Q: What does DFT-r2SCAN give for VNiB$_3$(017) surface (Pmma, #51) (no spin)?
A: The work function is 4.9 eV.

Q: What does RPBE give for Mg$_2$RhAgSb$_2$(001) surface (P2$_1$/m, #11)?
A: The adsorption energy of H by RPBE is 0.02 eV.

Task: estimate the DFT-r2SCAN result for Zr$_3$Sb(110) surface (P4$_2$/n, #86).
Answer: surface energy 1.4 J/m2

Task: estimate the r²SCAN+rVV10 result for pyrite-type OsTe$_2$.
Answer: shear modulus 101 GPa and Young's modulus 245 GPa

Q: What does r²SCAN+rVV10 give for NaLi$_3$TiTeSe$_3$ (P2$_1$, #4)?
A: The density is 3.51 g/cm³, the energy above competing phases is 57 meV/atom and the cohesive energy is 3.63 eV/atom.

Q: What does DFT-r2SCAN give for LaCo$_2$Al$_3$(100) surface (Cmcm, #63)?
A: The work function is 3.1 eV.

Q: What does DFT-r2SCAN give for LiCa7Mg16F48 (P2)?
A: The shear modulus is 32 GPa and the Young's modulus is 83 GPa.

Q: What does DFT-r2SCAN give for EuAu$_2$In$_4$ (Pnma, #62)?
A: The volume is 23 Å³/atom.
Measurements on EuAu2In4 (Pnma) find a volume of 23.12 Å³/atom (293 K, diffraction).

Q: What does DFT-r2SCAN give for LaFe$_9$Si$_4$(114) surface (I4/mcm, #140)?
A: The surface energy is 1.9 J/m2.

Q: What does r²SCAN+rVV10 give for spinel MgIn$_2$S$_4$(100) surface?
A: The surface energy is 0.7 J/m2.

Task: estimate the DFT-r2SCAN result for interstitial hydrogen in Zr$_2$Co$_3$Al (P4$_3$32, #212).
Answer: binding energy of one added H atom 0.12 eV, volume that one added H atom takes up 3.4 Å³, change of the cell's net moment with one H atom added 0.44 μB and net moment lost on adding one H atom -0.44 μB

Task: estimate the r²SCAN+U result for NaNiAsO$_4$ (R$\bar{3}$, #148).
Answer: volume 13 Å³/atom

Task: estimate the HSEsol result for Cu16Zn8Sn7GeTe7Se24S (Cm).
Answer: density 5.79 g/cm³ and energy above competing phases 19 meV/atom

Q: What does r²SCAN+rVV10 give for Cs$_2$Au$_2$TiTe$_4$ (P4$_2$/mcm, #132)?
A: The shear modulus is 14 GPa and the Young's modulus is 37 GPa.

Q: What does HSE06 with spin-orbit coupling where it matters, averaged at 300 K, over all directions give for Zn$_2$BeS$_3$ (Cmc2$_1$, #36)?
A: The mean hole mass in HSE06 is 0.75 mₑ.

Task: estimate the r²SCAN+U result for Na$_5$Ca$_4$V$_4$O$_{17}$ (I$\bar{4}$, #82).
Answer: density 3.12 g/cm³ and energy above competing phases 24 meV/atom

Task: estimate the DFT-r2SCAN result for SrTi2Ta4N10 (Cm).
Answer: density 8.20 g/cm³, energy above competing phases 51 meV/atom and cohesive energy 6.68 eV/atom

Task: estimate the DFT-PBEsol result for Hf$_2$Zr$_2$C$_3$Bi$_2$ (P$\bar{3}$m1, #164).
Answer: density 10.39 g/cm³, energy above competing phases -14 meV/atom and states at Fermi level 0.17 per eV per atom

Task: estimate the DFT-r2SCAN result for W$_3$TcAs$_8$ (C2/m, #12).
Answer: bulk modulus 154 GPa

Task: estimate the r²SCAN+rVV10 result for HgIn$_4$Te$_7$ (C2, #5).
Answer: net magnetic moment 0.0 μB/atom

Task: estimate the DFT-r2SCAN result for Mn$_2$RuIr$_3$ (P4/mmm, #123).
Answer: volume 14 Å³/atom

Task: estimate the evGW0 from r²SCAN result for MgZn$_2$BeO$_4$ (I$\bar{4}$2m, #121).
Answer: least direct gap by evGW0 5.18 eV

Q: What does DFT (LDA) give for MoTe (P63/m)?
A: The bulk modulus is 17 GPa.

Task: estimate the r²SCAN+rVV10 result for Cd$_3$Zn$_2$TeSe$_4$ (Imm2, #44).
Answer: binding energy of a hydrogen-like donor 13.7 meV, orbital radius of a hydrogen-like donor 51.3 Å and static permittivity that screens a point charge 10.2